Simulation summary

We ran PET-MAD-S 1.6 (machine-learned potential) on the molybdenum zirconium nitride Mo<sub>2</sub>ZrN<sub>3</sub> [P-6m2] and found that its bulk modulus K is 258 GPa.

In the lab, Ru (P63/mmc) shows a density of 12.4 g/cm³ (hcp, 298 K) and a = 2.7, c = 4.28 Å (hcp, 298 K). We ran r²SCAN on hcp Ru [P63/mmc] and found that its density is 12.44 g/cm³, its average distance from each atom to its closest neighbor is 2.644 angstrom, its lattice parameter a is 2.700 angstrom, its c-axis length is 4.272 angstrom and its average distance from the Ru site to its 12 nearest neighbors is 2.672 angstrom.

We ran PBE on ordered CrP<sub>0.5</sub>As<sub>0.5</sub> [Pmn2<sub>1</sub>] and found that its longest P–neighbour distance in the first coordination sphere is 2.769 angstrom.

When the strontium scandium tin silicide SrScSn<sub>2</sub>Si<sub>2</sub> [Amm2] ((001) plane strained biaxially by -1.5%) is calculated with LDA, the volume per atom is 21.9 Å³ per atom.

When germanium monosulfide (GeS) [P6<sub>3</sub>mc] (2 GPa) is calculated with PBEsol (remark: doubtful), the average distance from each atom to its closest neighbor is 2.524 angstrom and the minimum distance from Ge to any other atom is 2.524 angstrom.

When Al<sub>2</sub>NiCu intermetallic [Fm-3m] is calculated with EAM (force field), the lowest optical phonon frequency at Γ (imaginary shown as negative) is 152.3 1/cm.

When WGa4 [Immm] is calculated with MACE-MPA-0 (machine-learned potential) (remark: doubtful: it relaxed to a cell whose proportions differ from the given one's by over 8%), the formation enthalpy is 0.21 eV/atom.

We ran PBEsol on a 2D sheet of ordered Hf<sub>0.5</sub>Zr<sub>0.5</sub>S<sub>2</sub> and found that its lattice parameter a is 3.611 angstrom, its length of lattice vector b is 6.256 angstrom, its average distance from each atom to its closest neighbor is 2.530 angstrom and its thickness d from the bottommost to the topmost atom is 2.900 angstrom.

When ordered Sr<sub>0.5</sub>Ba<sub>0.5</sub>HfO<sub>3</sub> [Cmmm] (keeping the SrBaTi<sub>2</sub>O<sub>6</sub> lattice) is calculated with HSE06, the computed band gap E<sub>g</sub> is 5.37 eV.

Measurements on Ga2O3 (monoclinic beta, C2/m) find a = 12.219, b = 3.04, c = 5.805 Å (ceramic, powder XRD, on the paper's own axes). Measurements on unstrained Ga2O3 (β, C2/m) find a density of 5.95 g/cm³. When beta-gallium(III) oxide ((100) plane strained biaxially by +2%) is calculated with PBEsol, the lattice parameter a is 12.03 angstrom, the length of lattice vector b is 3.111 angstrom, the c-axis length is 5.930 angstrom, the density is 5.798 g/cm³, the average distance from each atom to its closest neighbor is 1.872 angstrom and the shortest bond length from Ga to its first coordination sphere is 1.850 angstrom.

When B12GeC2 [Cm] (+1.2% uniaxial strain along [001]) is calculated with PBEsol, the lattice parameter a is 8.904 angstrom, the length of lattice vector b is 5.689 angstrom, the c-axis length is 5.644 angstrom, the density is 3.106 g/cm³, the average distance from each atom to its closest neighbor is 1.660 angstrom and the shortest bond length from Ge to its first coordination sphere is 1.995 angstrom.

We ran rigid-ion Morse (force field) on baddeleyite (zirconium dioxide) (under uniaxial strain of +2% in the [010] direction, other dimensions fixed) and found that its strain-induced change in total energy is 7.426 meV/atom and its σ (uniaxial, tension positive) is 9.884 GPa.

We ran PBE on Cr3Fe2B [P4132] and found that its lattice parameter a is 6.360 angstrom.

We ran LDA on MnPd3B2C2 [P-6m2] and found that its N(E) within ~0.2 eV of E<sub>F</sub> is 0.355 states/eV per atom, its spin polarization near the Fermi level is 9.14 % and its largest atomic spin magnetic moment is 1.441 Bohr magnetons.

When the ruthenium palladium nickel silicide RuPd<sub>2</sub>NiSi<sub>4</sub> [Pm] is calculated with LDA, the N(E) within ~0.2 eV of E<sub>F</sub> is 0.264 states/eV per atom.

We ran revPBE on rutile niobium dioxide and found that its N(E) within ~0.2 eV of E<sub>F</sub> is 0.528 states/eV per atom.